Simulation summary

monoclinic Ni2PtRuSi4 (#6), biaxial ε∥ = -0.8%, (001) plane; GGA-PBE; lattice parameter along the a axis 5.409 Å; b 3.164 Å; cell parameter along the c axis 6.223 Å; D_calc 8.199 g/cm^3; mean nearest-neighbour distance 2.356 Å; shortest Ni–X distance (X in the first shell) 2.299 Å
orthorhombic MoS2Zr (#25); GGA-PBE; formation energy -1.0 eV per atom
trigonal AsCaIn (#156); SevenNet-0+D3(BJ) (machine-learned potential); formation energy -0.7 eV per atom
cubic nickel disilicide (#225); GFN1-xTB (tight binding); V/N 15 Å³/atom [experimental value: volume = 13.17 Å³/atom (diffraction)]